orthorhombic TiS2 [Pbcn] was studied in GGA-PBE, where its calculated density equals 3.21 g/cc, its energy relative to the most stable decomposition products equals 105 meV atom⁻¹ and its atomisation energy per atom equals 5.00 eV atom⁻¹. As measured, TiS2 (P-3m1) has a density of 3.22 g/cm³ (approximate) and a cohesive energy of 4.94 eV per atom (heats of formation).
Within HSE06, cubic SnF3 [Fm-3m] is found to have a computed minimum direct band gap of 4.69 eV.
Within r²SCAN, CaNi2CoO6 [C2/m] is found to have an atomic volume of 11.2 Å3/atom.
Bi2CuO4 [C2/c] was studied in r²SCAN+rVV10, where its net spin moment equals 0.00 μB per atom.
Within r²SCAN, rhombohedral Au6Cu11Na2 [R-3m] is found to have a calculated density of 11.06 g/cc, an energy relative to the most stable decomposition products of 64 meV atom⁻¹, an atomisation energy per atom of 3.52 eV atom⁻¹ and a total density of states (TDOS) at EF of 0.27 per eV per atom.
tetragonal Ru2TbSi2 [I4/mmm] was studied in GGA-PBE (remark: 4f levels left out), where its computed energy gap equals 0.00 eV.
triclinic Fe4Li2S7 [P1] was studied in GGA-PBEsol, where its atomic volume equals 18.4 Å3/atom.
Within GGA-PBE, MnGaGe [P4/nmm] is found to have a largest atomic magnetic moment of 2.14 Bohr magnetons, a μ0M of 0.53 T, an abs(P(EF)) of 13 % and a min(E_non-FM) − EFM of 14 meV per magnetic atom. In the lab, it shows an ordered moment of 1.66 μB (Cu2Sb type, for Mn, M(I) site) and a saturation magnetisation of 0.417 T (293 K).
trigonal Na2CsSb [P-3m1] was studied in r²SCAN+rVV10, where its calculated density equals 3.43 g/cc, its energy relative to the most stable decomposition products equals 6 meV atom⁻¹ and its atomisation energy per atom equals 2.02 eV atom⁻¹.
PtZn3Al [P213] was studied in r²SCAN+rVV10, where its calculated density equals 9.62 g/cc, its energy relative to the most stable decomposition products equals 71 meV atom⁻¹, its atomisation energy per atom equals 3.39 eV atom⁻¹ and its total density of states (TDOS) at EF equals 0.17 per eV per atom.
Rb2Mn5Te6 [Imm2] was studied in GGA-PBE, where its atomic volume equals 34.0 Å3/atom.
orthorhombic MnBa4O5 [Cmcm] was studied in r²SCAN+U, where its largest atomic magnetic moment equals 3.65 Bohr magnetons, its μ0M equals 0.00 T and its min(E_non-FM) − EFM equals -186 meV per magnetic atom.
VNiAs [P-62m] was studied in r²SCAN, where its largest atomic magnetic moment equals 1.81 Bohr magnetons, its μ0M equals 0.00 T, its abs(P(EF)) equals 0.0 % and its min(E_non-FM) − EFM equals -28.1 meV per magnetic atom.
Within r²SCAN+U, monoclinic ReTiRa2O6 [C2] is found to have a ΔEf of -2.79 eV atom⁻¹.
orthorhombic BiCaCs [Cmcm] was studied in r²SCAN+rVV10, where its ΔEf equals -0.88 eV atom⁻¹.
Within r²SCAN, monoclinic Fe2K2Rb4O5 [C2/m] is found to have a largest atomic magnetic moment of 3.10 Bohr magnetons, a μ0M of 0.00 T and a min(E_non-FM) − EFM of -111 meV per magnetic atom.
orthorhombic Cu2RbCl3 [Cmcm] was studied in HSE06, where its computed minimum direct band gap equals 3.73 eV.
D022 Al3Ta [I4/mmm] was studied in GGA-PBE, where its atomic volume equals 15.9 Å3/atom. Experiment gives Al3Ta (I4/mmm) a volume of 15.75 Å³/atom (293 K, diffraction).
Within r²SCAN+rVV10, Pb2Hg3CrO8 [P21/c] is found to have a calculated density of 8.76 g/cc, an energy relative to the most stable decomposition products of 0 meV atom⁻¹ and an atomisation energy per atom of 3.66 eV atom⁻¹.
Within HSE06, orthorhombic Au2Cs2SeS [Amm2] is found to have a computed minimum direct band gap of 2.91 eV.
Within vdW-DF-cx, PbIF [P4/nmm] is found to have a net spin moment of 0.00 μB per atom.
Within r²SCAN linear response, Monte Carlo, tetragonal FeLaN2 [I-42d] is found to have an AFM transition temperature T_N from linear-response Jij of 975 K.
rhombohedral Ni7Co9H4 [R3m] was studied in r²SCAN, where its calculated density equals 8.80 g/cc, its energy relative to the most stable decomposition products equals 55 meV atom⁻¹, its atomisation energy per atom equals 4.19 eV atom⁻¹ and its total density of states (TDOS) at EF equals 0.87 per eV per atom.
LuNi5 [P6/mmm] was studied in GGA-PBE, where its atomic volume equals 13.4 Å3/atom. Experiment gives it a volume of 13.39 Å³/atom (diffraction).
hexagonal GaLi2Ge [P63/mmc] was studied in r²SCAN, where its ΔEf equals -0.22 eV atom⁻¹.
tetragonal ZnMgS2 [I-42d] was studied in r²SCANh, where its ΔEf equals -1.34 eV atom⁻¹.
Within r²SCAN, tetragonal LiBa4CuO10C2 [I-42m] is found to have a calculated density of 5.27 g/cc, an energy relative to the most stable decomposition products of -40 meV atom⁻¹ and an atomisation energy per atom of 5.50 eV atom⁻¹.
Within r²SCAN+rVV10, monoclinic K3ON3 [P21/c] is found to have a calculated density of 2.14 g/cc and an atomisation energy per atom of 3.49 eV atom⁻¹.
Within r²SCAN, monoclinic V2Cr3InS8 [Cm] is found to have a ΔEf of -1.03 eV atom⁻¹.
Within HSE06, aragonite CaCO3 [Pnma] is found to have a computed energy gap of 6.21 eV.
Within r²SCAN, orthorhombic Rh4Y4Si7 [Cmcm] is found to have a calculated density of 6.03 g/cc, an energy relative to the most stable decomposition products of 39 meV atom⁻¹, an atomisation energy per atom of 5.76 eV atom⁻¹ and a total density of states (TDOS) at EF of 0.37 per eV per atom.
Within r²SCAN, Cs2TlPI6 [Fm-3m] is found to have an atomic volume of 44.6 Å3/atom.